Simulation summary

DFT (PBEsol) predicts that the (11-20) ordered Cd0.2Hg0.8S surface [R3m] (t_film = 8.3 Å) has a mean nearest-neighbour distance of 2.470 Å, a distance between the top and bottom atomic planes of the slab of 6.659 Å and a shortest interatomic distance of 2.458 Å. mBJ gives ordered In0.5Ga0.5N [P3m1] a calculated largest Eg near the Fermi energy of 1.157 eV and a calculated E_gap (HOMO-LUMO) of 1.157 eV. Experiment gives In0.5Ga0.5N (alloy, wurtzite, P63mc) a band gap of 1.75 eV (film, 295 K, optical absorption). DFT (r2SCAN) predicts that substitutional aluminum on the zinc site (Al_{Zn}) in CsCl-type ZnLa (1/16 substitution) has an electronic density of states near the Fermi level (within about 0.4 eV) of 0.917 states/eV per atom. MEAM (force field) predicts that the (101) AlPt3 surface [I4/mcm] (t_film = 6.7 Å) (remark: doubtful) has a surface energy of 1.8 J/m2.